Simulation summary

When unstrained SiO2 (P3121) is measured, the volume is 12.58 Å³/atom (diffraction). PET-OMAD-S (machine-learned potential) gives α-quartz silica (-1% (0001) biaxial strain) a mean atomic volume of 12.7 Å³ per atom.
PBE+D3(BJ) predicts that ordered Ta0.25Nb0.75S1.75Te0.25 [Cm] has a N(E) within ~0.4 eV of EF of 0.655 states/eV per atom.
PBEsol predicts that Ca2MgHgN2I2 [Cmm2] has a CBM effective mass of 0.40 mₑ.
MACE-MPA-0+D3(BJ) (machine-learned potential) gives ordered AlP0.5As0.25Sb0.25 [R3m] a G_VRH of 34.41 GPa, a polycrystalline Young's modulus (Hill) of 91.14 GPa, a C11 of 139.6 GPa, a C12 of 62.50 GPa, a C13 of 55.84 GPa and a C33 of 150.9 GPa.
PBE predicts that Zn3Ba2O5 [Immm] (at 4 GPa) has a calculated band gap of 0.81 eV.
GFN1-xTB (tight binding) predicts that PbSi4C5 [P3m1] has a mean atomic volume of 12.3 Å³ per atom.
PBE predicts that SbTe4 [P4/mcc] has a crystal density of 6.202 g cm⁻³, a mean nearest-neighbour distance of 2.933 angstrom, a unit-cell edge length a of 6.474 angstrom, a c-axis length of 8.076 angstrom and a mean distance between the antimony site and the 8 closest atoms of 3.241 angstrom.
PET-OMat-S (machine-learned potential) gives Ir3ZnN [Pm-3m] a longitudinal sound velocity vl (polycrystalline) of 4.481 km/s, a transverse sound velocity vt of the polycrystalline aggregate of 1.980 km/s and a θD^el of 278.8 K.
GFN1-xTB (tight binding) gives Ge5C3 [P-43m] (ε_[001] = +2%, uniaxial) (remark: without LO-TO splitting) a highest Γ-point phonon frequency of 506 cm⁻¹.
PBEsol predicts that Au3AsS3 [R3c] has a C13 of 32.64 GPa, a C33 of 51.07 GPa, a C44 of 13.66 GPa, a Poisson's ratio (Voigt–Reuss–Hill average) of 0.357, a longitudinal sound velocity vl (polycrystalline) of 2.420 km/s and a transverse sound velocity vt of the polycrystalline aggregate of 1.143 km/s.
When MoSe2 (P63/mmc) is measured, the hole mass is 0.6 m_e (monolayer, 80 K, micro-ARPES). PBE+D3(BJ) predicts that 3R-MoSe2 [R3m] (+1.5% biaxial strain in the (0001) plane, other dimensions held) has a directionally averaged hole effective mass (harmonic mean) of 0.820 mₑ, a strain energy of 5.829 meV per atom and an avg. in-plane stress (+ = tension) of 3.232 GPa.
r²SCAN predicts that an isolated sheet of tungsten diselenide (under an in-plane biaxial strain of +1%) has a lowest optical phonon frequency at Γ (imaginary shown as negative) of 171.8 cm⁻¹.
PBE+D3(BJ) gives an isolated sheet of gallium(II) sulfide an ionization energy of 6.36 eV.
PBEsol gives AgCo [P2/m] (with the lattice vectors of CoCu) a magnetization M of 0.70 μB/atom.
Experimentally, Ag2Se (P212121) has a density of 8 g/cm³. LDA predicts that silver selenide [Fm-3m] has a crystal density of 8.148 g cm⁻³, a mean nearest-neighbour distance of 2.692 angstrom, a unit-cell edge length a of 6.216 angstrom and a mean distance between the silver site and the 4 closest atoms of 2.692 angstrom.
PBEsol gives AgLi3La2 [R-3m] a mean atomic volume of 23.0 Å³ per atom.